Calculated properties

iron mononitride (#139) | HSE03 | average volume per atom: 9.5 Å³/atom [experimental value: FeN (F-43m): volume = 9.99 Å³/atom (diffraction)]
PtS2Cl6 (#2), at 6 GPa | HSE06+D3(BJ) | average volume per atom: 20.1 Å³/atom
NbRhCo3Ni (R3m) | PBEsol | average volume per atom: 11.9 Å³/atom
B1 zinc monosulfide | PBEsol | average volume per atom: 15.8 Å³/atom [experimental value: ZnS (16-layer polytype, P63mc): volume = 19.78 Å³/atom (diffraction)]
Fe3CoMn2 (#123), at 5 GPa | PBEsol (remark: doubtful) | average volume per atom: 10.1 Å³/atom
SrRuRhSi2 (#119) | r²SCAN | average volume per atom: 18.1 Å³/atom
lithium aluminum iodide (#82) | PET-OMat-S (machine-learned potential) | average volume per atom: 44.9 Å³/atom
TiZn5 (#10) | vdW-DF3-opt1 | average volume per atom: 14.2 Å³/atom
Zn2HgPI3 (#6) | PBEsol | average volume per atom: 32.0 Å³/atom
molybdenum monoboride (#141) | r²SCAN | average volume per atom: 10.3 Å³/atom [experimental value: volume = 10.23 Å³/atom (diffraction)]
ordered Mg0.4Cd0.6S0.6Se0.4 (#160) | PET-MAD-S 1.6+D3(BJ) (machine-learned potential) | average volume per atom: 25.2 Å³/atom
GeBi2Te4 (#166) | r²SCAN+rVV10 | average volume per atom: 32.5 Å³/atom [experimental value: volume = 29.61 Å³/atom (diffraction)]
ordered Ta0.75Nb0.25W0.5Mo0.5 (#107) | r²SCAN | average volume per atom: 16.7 Å³/atom
MgPt6Al (#123) | MACE-MPA-0 (machine-learned potential) | average volume per atom: 15.3 Å³/atom
LiYRhP (F-43m) | vdW-DF | average volume per atom: 16.5 Å³/atom
ZnInGaSeS2Te (#1) | PBEsol | average volume per atom: 25.3 Å³/atom